Calculated properties

| compound | symmetry | case | theory | mean atomic volume [Å³ per atom] | measured |
|---|---|---|---|---|---|
| TiAu2 | I4/mmm | (100) plane strained biaxially by +2.4% | PBEsol | 16.6 | unstrained TiAu2 (I4/mmm): volume = 16.74 Å³/atom (diffraction) |
| BeHF | I2_12_12_1 | (100) plane strained biaxially by -1% | PBEsol | 10.3 | - |
| InSe | R-3m | - | r2SCAN+D3(BJ) | 29.7 | - |
| MgHgZn2S4 | R3m | (0001) plane strained biaxially by +1.2% | PBEsol | 21.8 | - |